[r²SCAN] LiNbN2 [No. 166]: ΔE_f = -1.10 eV per atom
[r²SCAN+rVV10] 2,5-dithiobiurea [No. 15]: shear modulus μ = 5 GPa, Young's modulus E = 15 GPa
[HSE06 with spin-orbit coupling where it matters, over all directions] tin tungstate [No. 52]: electron band mass = 1.37 mₑ
[r²SCAN] SrMg2P2 [No. 164]: ΔE_f = -1.16 eV per atom
[r²SCAN] nine-layer rhombohedral barium ruthenate (10-11) surface: work function Φ = 2.75 eV
[r²SCAN] La3RuGe3 [No. 12]: atomic volume = 24.7 Å3/atom
[r²SCAN] HfCoSn [No. 190], non-spin-polarized: calculated band gap E_g = 0.00 eV
[r²SCAN] GdIr2B2 [No. 70]: atomic volume = 14.7 Å3/atom; vs expt.: volume = 14.56 Å³/atom (diffraction)